DFT results

crystal & space group & case & theory & result & experiment \\
\hline
PN₂H & P2₁2₁2₁, no. 19 & - & r2SCAN meta-GGA & bulk modulus 67 GPa & - \\
Cu₂La₂I & P6̄m2, no. 187 & - & r2SCAN+rVV10 & volume 27 Å³ per atom & - \\
Cs₃AsTe₃ & C2/m, no. 12 & - & HSE06 hybrid DFT & computed least direct gap 1.94 eV; computed band gap with spin-orbit coupling 1.80 eV; computed least direct gap with spin-orbit coupling 1.84 eV & - \\
NaLiTlCl3 & P21/m & - & r2SCAN+rVV10 shifted to the HSE06 gap & refractive index at 589 nm (at 35° from c) 1.78; refractive index at 589 nm (along b) 1.82; refractive index at 589 nm (at 20° from a) 1.84 & - \\
FeS₂O₈ & P1, no. 1 & - & r2SCAN+U & elastic constant (C11) 62.6 GPa; elastic constant (C12) 10.2 GPa; elastic constant (C13) 25.6 GPa; elastic constant (C22) 59.3 GPa; elastic constant (C23) 19.6 GPa; elastic constant (C33) 54.6 GPa & - \\
Y₂NdRb₃S₆ & C2/m, no. 12 & - & r2SCAN+rVV10 & distance to the next valence band 0.00 eV & - \\
SrCuV2O7 & Pnma & - & r2SCAN meta-GGA & electron mass (along b) 4.0 m_e; electron mass (along c) 9.5 m_e & - \\
Al₂Ir₂FeMnV₂ & P4̄m2, no. 115 & - & r2SCAN meta-GGA & mean Bader charge (V) 1.17 e; mean Bader charge (Mn) -0.35 e; mean Bader charge (Fe) -0.41 e; mean Bader charge (Ir) -2.86 e; mean Bader charge (Al) 2.06 e & - \\
TiPb₃O₆ & Cmc2₁, no. 36 & - & r2SCAN meta-GGA & distance to the next valence band 0.29 eV & - \\
Ta4Nb3W & Pmna & - & r2SCAN meta-GGA & states at the Fermi level 1.14 per eV per atom & - \\
Ba2LaTaO6 & R-3 & - & r2SCAN shifted to the HSE06 gap & refractive index at long wavelengths 2.02; electronic permittivity 4.06; refractive index at 589 nm 2.06; birefringence at long wavelengths 0.023; birefringence at 589 nm 0.025; Abbe number 36 & - \\
Co₆Fe & R3̄m, no. 166 & - & r2SCAN meta-GGA & permittivity at 633 nm (ε1) -1.6; permittivity at 633 nm (ε2) 12 & - \\
Zn₅CuPd₆ & Cmmm, no. 65 & - & r2SCAN meta-GGA & plasma frequency 6.48 eV; rms Fermi velocity 10.6 ×10⁵ m/s; resistivity times mean free path 12.9 ×10⁻¹⁶ Ω m²; lowest plasma frequency 5.50 eV; highest plasma frequency 7.84 eV; resistivity times mean free path along best axis 8.96 ×10⁻¹⁶ Ω m² & - \\
CoMn2Te4 & Fd-3m & - & r2SCAN meta-GGA & computed band gap with spin-orbit coupling 0.00 eV & - \\
BaSr5Zn4 & P4/mmm & - & r2SCAN meta-GGA & electrons per atom (filled shells, Ba 5p) 6.0; band centre from the Fermi level (filled shells, Ba 5p) -14.62 eV; electrons per atom (filled shells, Zn 3d) 10; band centre from the Fermi level (filled shells, Zn 3d) -7.17 eV & - \\
TaSbF₁₀ & P1̄, no. 2 & antimony-121 Mössbauer spectra & r2SCAN+rVV10 & isomer shift against InSb (Sb) 9.78 mm/s; quadrupole coupling (Sb) 4.64 mm/s; field gradient Vzz (Sb) -10.6 ×10²¹ V/m²; field gradient's asymmetry (Sb) 0.75 & - \\
PuAc₂Rb₃Te₆ & C2/m, no. 12 & - & r2SCAN+rVV10 & energy of formation -1.7 eV per atom & - \\
Pt₆Pd₅Zr & Immm, no. 71 & - & r2SCAN meta-GGA & states at Fermi level with spin-orbit coupling 1.14 per eV per atom & - \\
AlTaHfC & P6̄m2, no. 187 & - & r2SCAN meta-GGA & permittivity at 633 nm (ε1) 2.8; permittivity at 633 nm (ε2) 15 & - \\
In₅ZnSc₂ & Amm2, no. 38 & - & r2SCAN meta-GGA & electrons per atom (filled shells, Sc 3d) 2.0; band centre from the Fermi level (filled shells, Sc 3d) -1.78 eV; electrons per atom (filled shells, Zn 3d) 10; band centre from the Fermi level (filled shells, Zn 3d) -7.55 eV; electrons per atom (filled shells, In 5s) 1.1; band centre from the Fermi level (filled shells, In 5s) -5.78 eV & - \\
NaVO2(IO3)2·H2O & P21 & - & r2SCAN+rVV10 & quadrupole coupling size (V) 5.82 MHz; highest NQR line (V) 1.18 MHz & - \\
Cs₅AsSe₄F₂ & Amm2, no. 38 & - & r2SCAN + spin-orbit coupling & valence split off energy 0.17 eV; valence spin splitting 6 meV; conduction spin splitting 0.00 meV & - \\
CuIr₅Mg₆ & Cmmm, no. 65 & - & r2SCAN meta-GGA & nearest neighbours (Mg–Ir) 2.65 Å; nearest neighbours (Mg–Cu) 2.68 Å & - \\
BaCaB12 & Fm-3m & - & r2SCAN meta-GGA & elastic constant (C11) 423 GPa; elastic constant (C12) 17.9 GPa; elastic constant (C44) 82.9 GPa & - \\
AgNO3 & P21212 & - & r2SCAN meta-GGA & volume 13 Å³ per atom & AgNO3 (Pbca): volume = 12.97 Å³/atom (diffraction) \\
ZnPt₆Mn & P4/mmm, no. 123 & - & r2SCAN meta-GGA & nearest neighbours (Pt–Pt) 2.75 Å; nearest neighbours (Pt–Zn) 2.75 Å; nearest neighbours (Mn–Pt) 2.76 Å & - \\
Pu₃CsF₉ & P6̄m2, no. 187 & - & r2SCAN+U & field gradient Vzz (Cs) -2.35 ×10²¹ V/m²; field gradient's asymmetry (Cs) 0.01; quadrupole coupling size (Cs) 0.195 MHz; highest NQR line (Cs) 0.042 MHz & - \\
6H-PbI₂ & - & - & r2SCAN+rVV10 & bulk modulus 14 GPa & PbI2 (P-3m1): bulk modulus = 15.3 GPa \\
Ca₃TeO₄Br₂ & Amm2, no. 38 & - & r2SCAN meta-GGA & bulk over shear modulus 2.80; longitudinal sound speed 3.89 km/s; transverse sound speed 1.91 km/s; mean sound speed 2.15 km/s; Debye temperature 239 K; minimum lattice thermal conductivity 0.60 W/(m K) & - \\
InHg₂KS₄ & I222, no. 23 & - & r2SCAN + spin-orbit coupling & r2SCAN gap with the coupling 1.98 eV & - \\
ZnCu₄Ni & C2/m, no. 12 & - & r2SCAN meta-GGA & width of hyperbolic range 0.00 eV; mean interband ε2 from 800 to 2500 nm 21 & - \\
Ga₇Cu₅Sr & Imm2, no. 44 & - & r2SCAN meta-GGA & computed band gap 0.0 eV & - \\